{"formula": "MoOCl2 (molybdenum oxide dichloride)", "sg": "C2/m", "xc": "r2SCANh", "lattice parameter a [angstrom]": 13.495, "lattice parameter b [angstrom]": 3.762, "lattice parameter c [angstrom]": 6.593, "β [degrees]": 105.12, "measured": "a = 12.721, b = 3.755, c = 6.524 Å (monoclinic NbOCl2-type layered, on the paper's own axes)"}
{"formula": "Bi4Ge3O12 (bismuth orthogermanate)", "sg": "I-43d", "xc": "GGA-PBEsol", "lattice parameter a [angstrom]": 10.501, "measured": "a = 10.527 Å (eulytite type)"}
{"formula": "CeRu4P12", "sg": "Im-3", "xc": "vdW-DF3-opt2", "lattice parameter a [angstrom]": 8.065, "measured": "a = 8.038 Å (X-ray diffraction)"}
{"formula": "CdSmCsSe3", "sg": "Cmcm", "xc": "r2SCAN+rVV10", "lattice parameter a [angstrom]": 4.306, "lattice parameter b [angstrom]": 15.795, "lattice parameter c [angstrom]": 11.225, "measured": "a = 4.3, b = 15.779, c = 11.201 Å (153 K, diffraction, on the paper's own axes)"}
{"formula": "defect chalcopyrite zinc gallium sulfide", "sg": "I-4", "xc": "rev-vdW-DF2", "lattice parameter a [angstrom]": 5.299, "lattice parameter c [angstrom]": 10.413, "measured": "a = 5.274, c = 10.44 Å (defect chalcopyrite, 298 K, structure assignment uncertain)"}
{"formula": "pretulite (scandium(III) phosphate)", "xc": "PBE+D3", "lattice parameter a [angstrom]": 6.604, "lattice parameter c [angstrom]": 5.811, "measured": "a = 6.571, c = 5.789 Å (xenotime (zircon-type) tetragonal, 300 K, powder XRD)"}
{"formula": "B1 lead monoselenide", "xc": "r2SCAN+D3", "lattice parameter a [angstrom]": 6.140, "measured": "a = 6.14 Å (cubic)"}
{"formula": "Ni3TeO6 (trinickel tellurate)", "sg": "R3", "xc": "optB88-vdW", "lattice parameter a [angstrom]": 5.136, "lattice parameter c [angstrom]": 13.870, "measured": "a = 5.103, c = 13.755 Å (diffraction)"}
{"formula": "B2 RuZr", "xc": "rVV10", "lattice parameter a [angstrom]": 3.295, "measured": "a = 3.25 Å (CsCl type)"}
{"formula": "Ba4Ge3S9Cl2", "sg": "P63", "xc": "r²SCAN", "lattice parameter a [angstrom]": 9.893, "lattice parameter c [angstrom]": 12.159, "measured": "a = 9.82, c = 12.054 Å (hexagonal)"}
{"formula": "ZnIn2Te4", "sg": "I-4", "xc": "GGA-PBE", "lattice parameter a [angstrom]": 6.247, "lattice parameter c [angstrom]": 12.623, "measured": "a = 6.122, c = 12.24 Å (defect chalcopyrite, 298 K)"}
{"formula": "baryte (barium sulphate)", "xc": "r2SCAN+D4", "lattice parameter a [angstrom]": 8.872, "lattice parameter b [angstrom]": 5.428, "lattice parameter c [angstrom]": 7.147, "measured": "a = 8.881 Å (synchrotron powder XRD, on the paper's own axes)"}
{"formula": "chalcopyrite CGSe", "xc": "HSE06+D3", "lattice parameter a [angstrom]": 5.561, "lattice parameter c [angstrom]": 10.958, "measured": "a = 5.614, c = 11.022 Å (chalcopyrite, X-ray diffraction)"}
{"formula": "alpha-tricadmium diphosphide", "sg": "P42/nmc", "xc": "revPBE+D3", "lattice parameter a [angstrom]": 8.710, "lattice parameter c [angstrom]": 12.128, "measured": "a = 8.746 Å (tetragonal, 300 K)"}
{"formula": "InBiBa2Se5", "sg": "Cmc21", "xc": "optB86b-vdW", "lattice parameter a [angstrom]": 4.336, "lattice parameter b [angstrom]": 19.101, "lattice parameter c [angstrom]": 13.171, "measured": "a = 4.328, b = 19.117, c = 13.181 Å (293 K, diffraction, on the paper's own axes)"}
{"formula": "Ag3CuS2", "sg": "I41/amd", "xc": "BEEF-vdW", "lattice parameter a [angstrom]": 9.026, "lattice parameter c [angstrom]": 11.840, "measured": "a = 8.673, c = 11.756 Å (jalpaite)"}